{"compound": "GeSi6C", "space_group": "Pmm2", "system": "neutral Si vacancy (site 4 of 6), 32-atom cell", "method": "r2SCAN", "density of states within about 0.4 eV of the Fermi energy [states/eV per atom]": 0.106}
{"compound": "PbSn2S2Se", "space_group": "Cmc2_1", "system": "(110) surface plane, thickness t = 11.3 Å", "method": "HSE06", "average nearest-neighbor distance [Å]": 2.639, "shortest nearest-neighbor distance [Å]": 2.557}
{"compound": "zirconium copper germanide (ZrCuGe)", "space_group": "Pnma", "system": "Hf atom occupying a Zr lattice site, sublattice concentration 1/8", "method": "HSE06", "ΔE_sub [eV]": 0.3}
{"compound": "SrZnO2", "space_group": "Pna21", "system": "(100) surface, 9.4 Å film", "method": "PBEsol", "theoretical direct gap E_g,dir [eV]": 1.893, "expt.": "SrZnO2 (Pnma): band gap 3.95 eV (nanostructure, optical absorption edge)"}
{"compound": "cubic yttrium sesquioxide", "system": "Au atom occupying an Y lattice site (site 1 of 2), sublattice concentration 1/16", "method": "PBEsol", "total spin magnetic moment of the cell [Bohr magnetons]": 2, "highest spin moment of any atom [Bohr magnetons]": 0.790}
{"compound": "indium bismuth sulfide (InBiS)", "space_group": "C2/m", "system": "nanosheet, 1-layer", "method": "optB88-vdW", "CBM effective mass [mₑ]": 0.22}
{"compound": "francium cadmium iodide (FrCdI3)", "space_group": "C2/m", "method": "r2SCAN+rVV10", "CBM effective mass [mₑ]": 0.32}
{"compound": "RuRhFe2P4", "space_group": "Pm", "method": "MACE-MPA-0 (machine-learned potential)", "volume per atom [Å³ per atom]": 13}